DFT results

S₂SeZr in P2₁/m; vdW-DF3-opt2; V/N: 22.0 Å3/atom
Fe₂Lu₂NP₂ in C2/m; DFT-r2SCAN; V/N: 15.0 Å3/atom
Fe₅Ni₆Ga intermetallic in Immm; DFT-r2SCAN; V/N: 11.3 Å3/atom
rhodium gallium germanide Rh₄GaGe₃ in R3; DFT-r2SCAN; V/N: 14.3 Å3/atom
indium telluride In₃Te₂ in R3̄m; DFT-r2SCAN; V/N: 30.9 Å3/atom
Mn₆Co₅Ga intermetallic in Cm; DFT-r2SCAN; V/N: 11.9 Å3/atom
chalcopyrite BCuSe₂; DFT-r2SCAN; V/N: 16.9 Å3/atom
Ba₃MgTa₂O₉ (barium magnesium tantalate) in P6₃/mmc; DFT-r2SCAN; V/N: 14.3 Å3/atom; vs experiment: Ba3MgTa2O9 (P-3m1): volume = 13.65 Å³/atom (diffraction)
tantalum tungsten silicide Ta₁₁WSi₂₄ in C2; DFT-r2SCAN; V/N: 14.3 Å3/atom
SrGaP in Pnma; DFT-r2SCAN; V/N: 24.3 Å3/atom
NaAc₃Pt₈ intermetallic in R3m; DFT-r2SCAN; V/N: 20.4 Å3/atom
rubidium platinum sulfide RbPt₂S₃ in R3̄m; DFT-HSE06; V/N: 24.7 Å3/atom
Br₂ClDy in C2/m; r2SCAN+rVV10; V/N: 33.3 Å3/atom
PrSe₂Te in Cmcm; r2SCAN+D4; V/N: 27.3 Å3/atom
GdGa intermetallic in Cmcm; DFT-r2SCAN; V/N: 24.4 Å3/atom
HgCdTe2 in I-42d; DFT-r2SCAN; V/N: 35.4 Å3/atom
magnesium mercury cadmium sulfide Mg₂HgCdS₄ in I4̄; r2SCAN+rVV10; V/N: 23.8 Å3/atom
Ag12Al12TeSe12S11 in P1; r2SCANh; V/N: 23.1 Å3/atom
As₂₄N₈OsSn₁₆Zn₁₅ in P1; DFT-r2SCAN; V/N: 21.7 Å3/atom
barium bismuth sulfide Ba₈Bi₅S in I4̄; r2SCAN+rVV10; V/N: 40.8 Å3/atom
Hf4GeSi7 in P-1; DFT-r2SCAN; V/N: 16.4 Å3/atom
mercury beryllium sulfide HgBeS₂ in I4̄2d; HSE06+D3; V/N: 18.4 Å3/atom
FeCo₂Sn₄ intermetallic in C2/m; r2SCANh; V/N: 19.3 Å3/atom
CuNdOTe in P4/nmm; r2SCAN+rVV10; V/N: 19.5 Å3/atom